Simulation summary

Q: What does DFT (LDA) give for Ta replacing Nb (Ta_Nb) in WC-type NbN [P6̄m2, No. 187] (5.56% Ta substitution)?
A: The near-Fermi-level density of states (DOS, window half-width ≈ 0.4 eV) is 0.130 states/eV per atom.

Q: What does DFT (r2SCAN) give for a thin film exposing the (100) face of Ti₂BC (≈9-Å-thick layer with the outermost Ti substituted by Hf, indices in the ordered crystal's lattice basis)?
A: The E_vac − EF is 3.23 eV.

Task: estimate the rev-vdW-DF2 result for trigonal AlBCO [P3m1, No. 156] (remark: without LO-TO splitting).
Answer: top zone-centre optical mode 990 1/cm

Q: What does DFT (r2SCAN) give for Bi substituting for Ta in TaNb2WRu2 [P4mm] (1 in 4)?
A: The lattice constant a is 3.207 Å, the lattice parameter c is 9.563 Å, the average distance from the dopant site to its 8 nearest neighbors is 2.839 Å and the atomic volume change ΔΩ/Ω0 is 1.368 %.

Task: estimate the optB86b-vdW result for a two-dimensional crystal of rucklidgeite (PbBi₂Te₄) (1 layer thick).
Answer: electron effective mass m* 0.10 mₑ

Task: estimate the PBE+D3(BJ) result for monoclinic Ti₂Cl₃I₃ [Pm, No. 6].
Answer: atomic volume 29.4 Å^3/atom

Q: What does DFT-PBE give for the (0001) surface of NaMo3Se3 [P63/m] (11.3 Å film)?
A: The E_vac − EF is 4.53 eV.

Q: What does DFT-PBE give for orthorhombic Sn₃Ge₂C₃ [Cmm2, No. 35]?
A: The near-Fermi-level density of states (DOS, window half-width ≈ 0.4 eV) is 0.335 states/eV per atom.

Q: What does DFT-PBE give for the (101̄0) face of trigonal HfZr₂N₃ [P3̄m1, No. 164] (5.6-Å-thick slab)?
A: The avg. NN distance rNN is 2.085 Å, the film thickness (nucleus to nucleus) is 4.259 Å and the shortest interatomic distance is 2.038 Å.

Task: estimate the PET-OMat-S (machine-learned potential) result for orthorhombic InAlAsSb [P222₁, No. 17].
Answer: atomic volume 29.7 Å^3/atom

Task: estimate the DFT-PBEsol result for the (010) surface of SnSiO4 [Cmmm] (12.9 Å film).
Answer: surface energy σ 1.24 J m-2

Task: estimate the DFT-PBE result for neutral N at an interstitial site (Nᵢ) in B2 PdAl [Pm3̄m, No. 221] (32-atom cell, Al-rich growth conditions) (remark: doubtful).
Answer: energy of formation 1.60 eV

Task: estimate the PBE+D3(BJ) result for neutral antisite Te on the Mo sublattice (Te_Mo) (next to 3 S and 3 Se) in trigonal Mo₂SSe₂Te [P3m1, No. 156] (simulation box of 24 atoms).
Answer: mean outward displacement of first-shell atoms from the defect site 0.140 Å and displacement d_max of the most displaced host atom 0.166 Å

Q: What does DFT-PBE give for Sb replacing Ge (Sb_Ge) (site 2 of 2) in trigonal Pt₂Ge [P31m, No. 157] (1 in every 9 substituted)?
A: The energy of substitution is 0.68 eV.

Q: What does SevenNet-0 (machine-learned potential) give for the (110) surface of L10 FePt [P4/mmm] (7.6 Å film)?
A: The surface energy σ is 1.50 J m-2.

Task: estimate the DFT (LDA) result for a sheet of Sb3GaSe4Te2 [Cm] (2 layers) (remark: doubtful: the gap is so narrow that the bands may be crossed or inverted).
Answer: computed Eg (direct) 0.475 eV

Q: What does DFT (LDA) give for a two-dimensional crystal of ZrSeS?
A: The IP is 6.06 eV.

Task: estimate the DFT-PBE result for a neutral missing Cd atom (v_Cd) (next to 4 Te) in hexagonal Cd₃SeTe₂ [P6₃mc, No. 186] (simulation box of 36 atoms) (remark: doubtful: the moment doesn't fit the electron count, so bands are partly filled on this k-mesh).
Answer: total magnetization of the cell 0.586 μ_B and maximum site-projected spin moment 0.062 μ_B

Q: What does DFT-PBEsol give for a neutral missing B atom (v_B) in wurtzite BP [P6₃mc, No. 186] (simulation box of 48 atoms) (remark: doubtful: the moment doesn't fit the electron count, so bands are partly filled on this k-mesh)?
A: The computed widest DOS gap near the Fermi level EF is 0.409 eV and the computed energy gap between occupied and unoccupied states is 0.000 eV.
When undoped BP (phase not stated) is measured, the band gap is 2.1 eV (approximate value).

Task: estimate the DFT-PBE result for the (1 0 0) face of orthorhombic AlGa₂N₃ [Imm2, No. 44] (9.5-Å-thick slab).
Answer: conduction band minimum below the vacuum level 3.69 eV

Task: estimate the DFT-PBE result for rhombohedral Pb₅S₄Se [R3̄m, No. 166].
Answer: computed VBM–CBM gap 0.30 eV

Task: estimate the MEAM (force field) result for B2 CoFe [Pm-3m].
Answer: atomic volume 11.7 Å^3/atom
As measured, CoFe (Pm-3m) has a volume of 11.66 Å³/atom (diffraction).

Q: What does DFT-PBEsol give for P replacing S (P_S) in shandite Ni₃Pb₂S₂ (12.5% P substitution)?
A: The lattice constant a is 5.522 Å, the lattice parameter c is 13.57 Å, the average distance from the dopant site to its 3 nearest neighbors is 2.180 Å and the atomic volume change ΔΩ/Ω0 is -0.917 %.

Q: What does DFT (r2SCAN) give for neutral Li at an interstitial site (Liᵢ) in pyrochlore La₂Ti₂O₇ (44-atom supercell, elemental reference states)?
A: The energy of formation is 0.28 eV.

Task: estimate the DFT-PBE result for a two-dimensional crystal of CuO.
Answer: near-Fermi-level density of states (DOS, window half-width ≈ 0.4 eV) 0.446 states/eV per atom

Q: What does DFT-PBE give for the (112̄0) face of rhombohedral GaAlP₂ [R3m, No. 160] (3.9-Å-thick slab)?
A: The conduction band minimum below the vacuum level is 3.75 eV.

Task: estimate the DFT-PBEsol result for a neutral missing Se atom (v_Se) in tetragonal Ag₂InGaSe₄ [I4̄, No. 82] (32-atom supercell, elemental reference states).
Answer: energy of formation 2.12 eV

Q: What does vdW-DF2 give for trigonal RuCo₃Ni₂ [P3m1, No. 156]?
A: The near-Fermi-level density of states (DOS, window half-width ≈ 0.2 eV) is 1.139 states/eV per atom, the spin polarization near the Fermi level is -49.91 % and the maximum site-projected spin moment is 1.659 μ_B.

Task: estimate the DFT-PBEsol result for C replacing P (C_P) (site 2 of 3) in monoclinic Ga₄P₃N [Cm, No. 8] (8.33% C substitution).
Answer: computed energy gap between occupied and unoccupied states 0.000 eV

Q: What does r2SCAN+rVV10 give for the (112̄0) face of trigonal Pb₂SnSe₃ [P3̄m1, No. 164] (4.3-Å-thick slab)?
A: The computed VBM–CBM gap is 1.52 eV.
When Pb2SnSe3 (alloy, Fm-3m) is measured, the band gap is 0.1 eV (film, doped, 2 K, infrared Landau-level magneto-spectroscopy).

Q: What does HSEsol give for In replacing Ge (In_Ge) (site 2 of 2) in trigonal GeSi₂ [P3m1, No. 156] (1 in every 8 substituted) (remark: doubtful)?
A: The total magnetization of the cell is 0.000 μ_B and the maximum site-projected spin moment is 0.000 μ_B.

Task: estimate the DFT-PBEsol result for a neutral missing Ga atom (v_Ga) (site 2 of 2) in hexagonal Ag₃Li₃Ga₂ [P6̄m2, No. 187] (simulation box of 24 atoms).
Answer: mean outward displacement of first-shell atoms from the defect site -0.004 Å and displacement d_max of the most displaced host atom 0.119 Å